Simulation summary

cubic Cs2NaCeF6 (Fm-3m) | r2SCAN+U (remark: the magnetic order is undecided) | max. atomic moment 0.93 Bohr magnetons | J_s 0.06 T | ferromagnetic stabilization energy relative to the lowest competing magnetic order 0.0 meV per magnetic atom
monoclinic BaSrFe4O8 (P21) | r²SCAN | max. atomic moment 3.50 Bohr magnetons | J_s 0.00 T | ferromagnetic stabilization energy relative to the lowest competing magnetic order -431 meV per magnetic atom
Fe3TiO6 (P1) | r2SCAN+U | max. atomic moment 3.87 Bohr magnetons | J_s 0.00 T | ferromagnetic stabilization energy relative to the lowest competing magnetic order -70.7 meV per magnetic atom
Li3Fe3Te2O12 (P1) | r²SCAN | max. atomic moment 3.87 Bohr magnetons | J_s 0.00 T | ferromagnetic stabilization energy relative to the lowest competing magnetic order -78 meV per magnetic atom
CuF3 (R-3c) | r2SCANh | max. atomic moment 1.25 Bohr magnetons | J_s 0.00 T | ferromagnetic stabilization energy relative to the lowest competing magnetic order -129 meV per magnetic atom
triclinic Cs3NiO2(TeO3) (P-1) | r²SCAN | max. atomic moment 0.64 Bohr magnetons | J_s 0.05 T | ferromagnetic stabilization energy relative to the lowest competing magnetic order 0.0 meV per magnetic atom
Pr2Si (R-3m) | r²SCAN (remark: 4f moments left out) | max. atomic moment 0.19 Bohr magnetons | J_s 0.18 T | modulus of the electron spin polarization P(E_F) 29 % | ferromagnetic stabilization energy relative to the lowest competing magnetic order 91.6 meV per magnetic atom
monoclinic Na2CuCoF6 (P21/c) | r²SCAN | max. atomic moment 2.53 Bohr magnetons | J_s 0.20 T | ferromagnetic stabilization energy relative to the lowest competing magnetic order -25 meV per magnetic atom
triclinic LiNiMn2F7 (P-1) | r2SCAN+U | max. atomic moment 4.21 Bohr magnetons | J_s 0.72 T | ferromagnetic stabilization energy relative to the lowest competing magnetic order -17 meV per magnetic atom
hexagonal LiSc2NiSi2 (P-62m) | r²SCAN (remark: the magnetic order is undecided) | max. atomic moment 0.28 Bohr magnetons | J_s 0.05 T | modulus of the electron spin polarization P(E_F) 1 % | ferromagnetic stabilization energy relative to the lowest competing magnetic order 2 meV per magnetic atom
wolframite-type MnMoO4 | r²SCAN | max. atomic moment 3.96 Bohr magnetons | J_s 0.00 T | ferromagnetic stabilization energy relative to the lowest competing magnetic order -35 meV per magnetic atom
TlFeSe2 (C2/m) | r2SCAN+rVV10 | max. atomic moment 3.24 Bohr magnetons | J_s 0.00 T | ferromagnetic stabilization energy relative to the lowest competing magnetic order -494 meV per magnetic atom [observed: ordered moment = 2.1 μB (powder, for Fe, neutron diffraction)]
cubic VMoF6 (Fm-3m) | r²SCAN | max. atomic moment 1.62 Bohr magnetons | J_s 0.00 T
trigonal UTa2C3 (P-3m1) | r²SCAN (remark: the magnetic order is undecided) | max. atomic moment 1.06 Bohr magnetons | J_s 0.00 T | modulus of the electron spin polarization P(E_F) 0.0 % | ferromagnetic stabilization energy relative to the lowest competing magnetic order -0.9 meV per magnetic atom
monoclinic Ti4Nb2Te6Se3 (Cm) | r2SCAN+D4 | max. atomic moment 0.52 Bohr magnetons | J_s 0.11 T | modulus of the electron spin polarization P(E_F) 11 % | ferromagnetic stabilization energy relative to the lowest competing magnetic order 0.0 meV per magnetic atom
trigonal EuMn2As2 (P-3m1) | r²SCAN (remark: the magnetic order is undecided) | max. atomic moment 6.80 Bohr magnetons | J_s 0.73 T | modulus of the electron spin polarization P(E_F) 80 % | ferromagnetic stabilization energy relative to the lowest competing magnetic order -195 meV per magnetic atom
triclinic Na2LiNi3O6 (P-1) | r2SCAN+U | max. atomic moment 1.00 Bohr magnetons | J_s 0.00 T | ferromagnetic stabilization energy relative to the lowest competing magnetic order -3 meV per magnetic atom
orthorhombic Ba2MnO2(BO3) (Ima2) | r2SCAN+U+rVV10 (remark: the magnetic order is undecided) | max. atomic moment 3.55 Bohr magnetons | J_s 0.39 T | modulus of the electron spin polarization P(E_F) 90 % | ferromagnetic stabilization energy relative to the lowest competing magnetic order 2 meV per magnetic atom
NpPdSb (P63mc) | PBE | max. atomic moment 3.66 Bohr magnetons | J_s 0.00 T | modulus of the electron spin polarization P(E_F) 0.0 % | ferromagnetic stabilization energy relative to the lowest competing magnetic order -15 meV per magnetic atom
ScTiFe2Co2 (Imm2) | PBE | max. atomic moment 1.95 Bohr magnetons | J_s 0.66 T | modulus of the electron spin polarization P(E_F) 39 % | ferromagnetic stabilization energy relative to the lowest competing magnetic order 55 meV per magnetic atom
tetragonal SrCrSb (P4/nmm) | r2SCAN+rVV10 | max. atomic moment 3.92 Bohr magnetons | J_s 0.00 T | ferromagnetic stabilization energy relative to the lowest competing magnetic order -341 meV per magnetic atom
BaEuSn2O6 (Cmmm) | r²SCAN (remark: the magnetic order is undecided) | max. atomic moment 6.73 Bohr magnetons | J_s 0.58 T | modulus of the electron spin polarization P(E_F) 93 % | ferromagnetic stabilization energy relative to the lowest competing magnetic order 1 meV per magnetic atom
rhombohedral BaRhF6 (R-3m) | r²SCAN (remark: the magnetic order is undecided) | max. atomic moment 0.58 Bohr magnetons | J_s 0.10 T | ferromagnetic stabilization energy relative to the lowest competing magnetic order 1 meV per magnetic atom
monoclinic Cr2V3O6 (C2/m) | r2SCAN+U (remark: the magnetic order is undecided) | max. atomic moment 2.68 Bohr magnetons | J_s 0.00 T | modulus of the electron spin polarization P(E_F) 0.0 % | ferromagnetic stabilization energy relative to the lowest competing magnetic order -202 meV per magnetic atom
monoclinic FeOCl·2H2O (C2/c) | r2SCAN+rVV10 | max. atomic moment 3.47 Bohr magnetons | J_s 0.00 T | ferromagnetic stabilization energy relative to the lowest competing magnetic order -414 meV per magnetic atom
tetragonal FeO (I-4m2) | r2SCAN+U | max. atomic moment 3.27 Bohr magnetons | J_s 0.00 T | ferromagnetic stabilization energy relative to the lowest competing magnetic order -151.3 meV per magnetic atom [observed: FeO (Fm-3m): ordered moment = 4.03 μB (for Fe, for the composition Fe₀.₉₉O, at 8 K, by neutron diffraction, on a powder)]
hexagonal CrAt3 (P63/mcm) | r2SCAN+rVV10 | max. atomic moment 3.15 Bohr magnetons | J_s 0.00 T | ferromagnetic stabilization energy relative to the lowest competing magnetic order -9 meV per magnetic atom
CmBO3 (Cmc21) | r²SCAN | max. atomic moment 6.42 Bohr magnetons | J_s 0.00 T | ferromagnetic stabilization energy relative to the lowest competing magnetic order -10 meV per magnetic atom
NbMnSb2 (P-3m1) | r2SCAN+rVV10 | max. atomic moment 3.79 Bohr magnetons | J_s 0.52 T | modulus of the electron spin polarization P(E_F) 36 % | ferromagnetic stabilization energy relative to the lowest competing magnetic order 46 meV per magnetic atom
Ce2Co15Ga2 (R-3m) | r²SCAN | max. atomic moment 1.84 Bohr magnetons | J_s 1.04 T | modulus of the electron spin polarization P(E_F) 55 %
monoclinic NaMn3O6 (C2/m) | PBE | max. atomic moment 2.23 Bohr magnetons | J_s 0.77 T | modulus of the electron spin polarization P(E_F) 100 % | ferromagnetic stabilization energy relative to the lowest competing magnetic order 0.0 meV per magnetic atom
Ni2MnNbO6 (P1) | r²SCAN | max. atomic moment 3.15 Bohr magnetons | J_s 0.00 T | ferromagnetic stabilization energy relative to the lowest competing magnetic order -74 meV per magnetic atom